Crystal, Space group, System, expt., Method, Remark, Calculated band gap [eV]
GaBAs2, P-4m2, -, -, GW (G0W0 from PBEsol), -, 1.04
ordered Mg0.25Zn0.75O, P3m1, "under uniaxial strain of -3% in the [0001] direction, other dimensions fixed", "Mg0.25Zn0.75O (alloy, wurtzite, P63mc): band gap = 3.8 eV (film, 300 K, optical absorption)", GW (G0W0 from PBE), -, 2.69
InGa2As2Sb, P3m1, "(0001) biaxial strain, ε = +4.5%", -, optB86b-vdW, -, 0.00
TaNbO5, Pm, P = 3 GPa, -, HSE06@PBE, -, 3.72
ordered In0.375Ga0.625N, Pm, "(001) biaxial strain, ε = +1.5%", -, LDA, -, 0.79
ordered In0.25Al0.75P, R3m, "(10-10) biaxial strain, ε = +1.5%", -, HSE, -, 1.76
LuAlTa2O8, P2, -, -, r2SCAN0, -, 6.42
TiMo2NiGe8, Pm, "(010) biaxial strain, ε = -1%", -, GGA-PBE, -, 0.00
chalcopyrite CuInS2, I-42d, -, "band gap = 1.55 eV (chalcopyrite, direct)", GGA-PBEsol, doubtful: the gap is so narrow that the bands may be crossed or inverted, 0.02
HfO2, Pca21, +0.8% uniaxial strain along [100], HfO2 (phase not stated): band gap = 6.0 eV (gate oxide), HSE06@PBE, -, 6.28
Ta2NbSi6, C222, P = 2.5 GPa, -, WC, -, 0.00
CoAgAl2, P4/mmm, ferromagnetic, -, WC, -, 0.00